DFT results

Calculations on TiGaB (space group P-6m2) with optB88-vdW yield a cell volume per atom of 12.3 A^3/atom. Calculations on MgNi2Sb (space group Immm) with DFT (r2SCAN) yield a cell volume per atom of 14.3 A^3/atom. As measured, MgNi2Sb (Fm-3m) has a volume of 13.84 Å³/atom (diffraction). With BEEF-vdW, we obtain for double perovskite Sr2AlTaO6 (space group Fm-3m) (+2.4% uniaxial strain along [001]) a cell volume per atom of 12.3 A^3/atom. Calculations on CaPb2Br6 (space group R-3m) with rVV10 yield a cell volume per atom of 34.4 A^3/atom. With hybrid DFT (HSE06), we obtain for Ti5TaAu2 (space group P-4m2) a cell volume per atom of 16.6 A^3/atom. With MACE-MPA-0 (machine-learned potential), we obtain for Na2TeBr3Cl3 (space group Cm) a cell volume per atom of 33.1 A^3/atom. With PET-OMat-S (machine-learned potential), we obtain for In5GaP5As (space group P3m1) (-2% biaxial strain in the (11-20) plane) a cell volume per atom of 25.3 A^3/atom. With EAM (force field), we obtain for TiPt2Cu (space group I4/mmm) a cell volume per atom of 14.4 A^3/atom. Calculations on Sc5Al2N7 (space group R-3m) (+1.5% (0001) biaxial strain) with DFT (r2SCAN) yield a cell volume per atom of 10.7 A^3/atom. Calculations on LiAg2Ge (space group Fm-3m) with PET-OMat-S (machine-learned potential) yield a cell volume per atom of 16.7 A^3/atom. In the lab, it shows a volume of 15.82 Å³/atom (diffraction). Calculations on Cd3SeTe2 (space group P3m1) with DFT-PBEsol yield a cell volume per atom of 32.1 A^3/atom. With DFT (r2SCAN), we obtain for HfTiSi2S8 (space group I-4m2) (uniaxially strained by -1.5% along [100]) a cell volume per atom of 20.0 A^3/atom. With PET-OMAD-S (machine-learned potential), we obtain for MgCdZnO3 (space group Cm) a cell volume per atom of 13.1 A^3/atom. With hybrid DFT (HSE06), we obtain for In3NAs2 (space group P3m1) (-1% (10-10) biaxial strain) a cell volume per atom of 23.6 A^3/atom. With hybrid DFT (HSE06), we obtain for Sc2SeP (space group P63/mmc) a cell volume per atom of 19.5 A^3/atom. With PET-MAD-S 1.6 (machine-learned potential), we obtain for Na2LiInBr4Cl2 (space group P1) a cell volume per atom of 27.9 A^3/atom.